Computed values

Crystal & Space group & Case & Theory & Remark & Result & expt. \\
\hline
Ti5Ir4Al & P4/mmm & - & DFT-PBEsol & - & reflectivity at 589 nm 48.52 %; RI at 589 nm 3.856; optical constant k at λ = 589 nm 2.526; RI at 193 nm 1.296; optical constant k at λ = 193 nm 2.484; minimum optical phonon frequency ω_min at the Γ point (imaginary modes negative) 55.58 cm^-1 & - \\
PdCoIr2Si2 & P3m1 & - & vdW-DF-C09 & - & magnetic moment 0.12 μB/atom & - \\
SnOsVLi & F-43m & - & DFT-PBEsol & - & bulk modulus K 175 GPa & - \\
ordered MnAl0.5Ga0.5 & P4/mmm & - & DFT-HSE06 & doubtful & arithmetic mean of the Voigt and Reuss shear moduli 47.02 GPa; Young's modulus (Voigt–Reuss–Hill average) 114.4 GPa; C11 142.5 GPa; C12 47.91 GPa; C13 32.09 GPa; C33 106.2 GPa & - \\
CoCa3O6 & Fm-3m & - & DFT-r2SCAN & - & highest spin moment of any atom 1.521 μ_B & - \\
HfZrNbSb & I4/mmm & - & DFT-r2SCAN & - & average volume per atom 20.9 Å³/atom & - \\
pentaerythritol (C5H12O4) & - & external pressure of 8 GPa & SevenNet-l3i5+D3(BJ) (machine-learned potential) & - & average volume per atom 6.0 Å³/atom & C5H12O4 (I-4) at ambient pressure: volume 7.49 Å³/atom (15 K, diffraction) \\
ordered GeS0.25Se0.75 & Pm & -1% uniaxial strain parallel to [010] & rev-vdW-DF2 & - & electron effective mass 0.25 m0 & - \\
CuNi2Co7 & P3m1 & - & DFT-PBEsol & - & average volume per atom 10.4 Å³/atom & - \\
SnInCuTeSe3 & P1 & +1.2% uniaxial strain parallel to [010] & DFT-HSE06 & - & distance from Cu to its farthest first-shell neighbor 2.620 Å; avg. transverse strain εT -0.438 % & - \\
AlSc2InO5 & P3m1 & - & DFT-HSE06 & - & calculated band gap 0.00 eV & - \\
Ta3WSe8 & R-3m & - & rev-vdW-DF2 & - & density of states N(E) averaged over approximately EF ± 0.4 eV 0.507 states/eV per atom & - \\
Hf2ZnSnO6 & R3 & - & r2SCAN+rVV10 & - & median optical excitation energy 7.726 eV & - \\
SnCo2Fe2 & R-3m & - & DFT (LDA) & without LO-TO splitting & top zone-centre optical mode 267 cm^-1 & - \\
RhCoRu6Sc8 & Cmmm & +4.5% uniaxial strain parallel to [010] & WC & - & calculated band gap 0.00 eV & - \\
In7P2As4Sb & R3m & external pressure of 6 GPa & DFT-r2SCAN & - & relative volume change -8.227 % & - \\
AlMn2 & I4/mmm & ε_biax = +1% in the (110) plane, all other strains zero & WC & - & density of states N(E) averaged over approximately EF ± 0.2 eV 0.974 states/eV per atom; ⟨vF⟩ 2.059 10⁵ m/s & - \\
lanthanum hexaboride & Pm-3m & at the lattice parameters of CaB6 & DFT-PBEsol & - & bulk modulus K 182 GPa & unstrained LaB6 (Pm-3m): bulk modulus 170 GPa (200 K, from elastic constants) \\
Sn2CaS3 & P-3m1 & - & DFT-PBEsol & - & lowest photon energy hν with α ≥ 10 μm⁻¹ 1.780 eV; reflectivity at 589 nm 41.81 %; RI at 589 nm 4.495; optical constant k at λ = 589 nm 0.840; RI at 193 nm 1.073; optical constant k at λ = 193 nm 1.946 & - \\
CoTiGe & P6_3/mmc & - & DFT-PBEsol & without LO-TO splitting & top zone-centre optical mode 352 cm^-1 & - \\
AlAg7 & I4/mmm & - & GFN1-xTB (tight binding) & - & C44 33.97 GPa; νH 0.394; polycrystalline longitudinal elastic wave velocity vl 3.846 km/s; transverse sound velocity vt of the polycrystalline aggregate 1.608 km/s; elastic Debye temperature θD 204.6 K & - \\
ZnPb3SSe3 & Amm2 & - & DFT-r2SCAN & - & average volume per atom 28.0 Å³/atom & - \\
Cs3NaNb4O12 & Im-3m & - & DFT-HSE06 & - & density ρ 6.128 g/cm³; mean nearest-neighbour (NN) spacing 2.195 Å; lattice parameter along the a axis 8.113 Å; average distance from the Cs site to its 12 nearest neighbors 2.882 Å & - \\
ZnO & R3m & - & rigid-ion Morse (force field) & - & average volume per atom 11.6 Å³/atom & ZnO (P63mc): volume 11.90 Å³/atom (298 K, diffraction) \\
PtSnHfSe6 & R3 & external pressure of 1 GPa & HSE06+D3 & - & relative volume change -4.451 % & - \\
Ge2MnSe4 & C2/m & spins parallel & BEEF-vdW & - & highest spin moment of any atom 3.308 μ_B & - \\
D022 vanadium trialuminide & - & shear strain of +3.6% between the [100] and [001] directions & DFT-r2SCAN & - & mean nearest-neighbour (NN) spacing 2.640 Å; shortest V nearest-neighbour distance 2.646 Å; distance from V to its farthest first-shell neighbor 2.838 Å & - \\
Cr2Ti2C3 & R-3m & at the lattice parameters of Ti2Mo2C3 & DFT-r2SCAN & doubtful: the cells may be in different spin or electronic states, so their differences needn't come from the stated change & density of states N(E) averaged over approximately EF ± 0.2 eV 0.639 states/eV per atom & - \\
RbTiBr3 & P63/mmc & - & M06-SX & - & highest spin moment of any atom 0.774 μ_B & - \\
rhodochrosite (manganese carbonate) & R-3c & +1% uniaxial strain parallel to [0001] & DFT-PBEsol & doubtful & directional harmonic mean hole mass ⟨1/mh*⟩⁻¹ 3.161 m0 & - \\
Cu6SbSn & P-6m2 & - & SevenNet-l3i5 (machine-learned potential) & - & minimum optical phonon frequency ω_min at the Γ point (imaginary modes negative) 55.30 cm^-1 & - \\
NiNb7 & R-3m & -0.5% uniaxial strain parallel to [11-20] & PET-OMat-S (machine-learned potential) & - & average volume per atom 17.4 Å³/atom & - \\